ZnAl2Te4 (Pmn21, No. 31), carriers: holes / HSE06 with spin-orbit coupling where it matters, at 300 K / HSE06 hole DOS mass: 0.54 mₑ
MgIn4Sn2Te5I4 (P3m1, No. 156) / r2SCAN+rVV10 / formation energy: -0.57 eV atom⁻¹
Ti8C7 (P-1) / r2SCAN meta-GGA / calculated energy gap: 0.00 eV
HgSn9Se18 (R3m) / r2SCAN+rVV10 / ρ: 5.51 g cm⁻³ / atomisation energy per atom: 3.26 eV atom⁻¹
SrPbSe2 (Fd-3m) / HSEsol / magnetization M: 0.00 Bohr magnetons per atom
TiTaAuN (0001) surface (P-3m1, No. 164) / r2SCAN meta-GGA (remark: on (0001), O next to Au, H to Au and Ti) / final-state energy for H2O dissociation onto adjacent sites (r2SCAN): 0.91 eV
Ca2HfZr2C3O2 (I4/mmm, No. 139) / r2SCAN meta-GGA / formation energy: -1.81 eV atom⁻¹
Pd4AgHg3 (110) surface (Cmmm, No. 65) / r2SCAN meta-GGA / surface energy σ: 0.98 J/m^2
Lu4Sc11O21 (112) surface (P-1, No. 2) / DFT (PBEsol) / surface energy σ: 1.27 J/m^2
YVO3 (Pnma), (112) surface / r2SCAN meta-GGA / surface energy σ: 1.46 J/m^2
Mg2As2O7 (31-1) surface (C2, No. 5) / r2SCAN meta-GGA (remark: may be polar) / surface energy σ: 1.03 J/m^2
Cu6TeS2 (Fd-3m, No. 227) / r2SCAN+rVV10 / magnetization M: 0.00 Bohr magnetons per atom
Co8Ru8InAl15 (P4/nmm, No. 129) / r2SCAN meta-GGA / highest magnetic moment on any atom: 1.02 Bohr magnetons / spontaneous magnetization: 0.00 T / absolute value of the spin polarization at EF: 0.00 % / energy by which FM order is favored over the best competing order: -15.8 meV per magnetic atom
tetragonal LaVO4 / G0W0 with spin-orbit coupling / calculated energy gap: 5.22 eV [experimental value: LaVO4 (monoclinic monazite, P21/c): band gap 3.5 eV (powder)]
KLiMgSiTe4 (I-4, No. 82) / HSE06 hybrid DFT / calculated energy gap: 2.14 eV
Hg3(BF4)2F4 (R-3, No. 148) / HSE06+D3 / calculated energy gap: 3.72 eV
Ni3Ga2GeSi3 (P3m1, No. 156) / r2SCAN meta-GGA / formation energy: -0.30 eV atom⁻¹
CaBi2O6 (P-31m), (0001) surface / HSE06, as a correction to r2SCAN+rVV10 / HSE06 ionization potential: 7.26 eV / E_vac − E_CBM (HSE06, most stable face): 4.60 eV
Ag3VO4 (C2/c, No. 15) / HSE06 hybrid DFT / calculated minimum vertical gap between the valence and conduction bands: 2.42 eV
GdBi11Ge12Te36 (P3) / r2SCAN+rVV10 / K0: 25 GPa
NaLi11Cu6Sn5Ge (P3m1, No. 156) / r2SCAN meta-GGA / K0: 55 GPa
Pb2WO5 (C2/m) / HSE06 hybrid DFT / calculated energy gap: 3.99 eV [experimental value: optical gap 3.9 eV (at an unstated temperature, by ultraviolet and visible reflectance, on a powder)]
Pd4Pt2SnSi2 (Pm) / r2SCAN meta-GGA (remark: with spin-orbit coupling) / E_hull (compound itself excluded from the hull): 32 meV per atom
Ni4MnRe2As4TeO26 (P-1, No. 2) / r2SCAN+U+rVV10 / shear modulus G: 61 GPa / elastic modulus: 153 GPa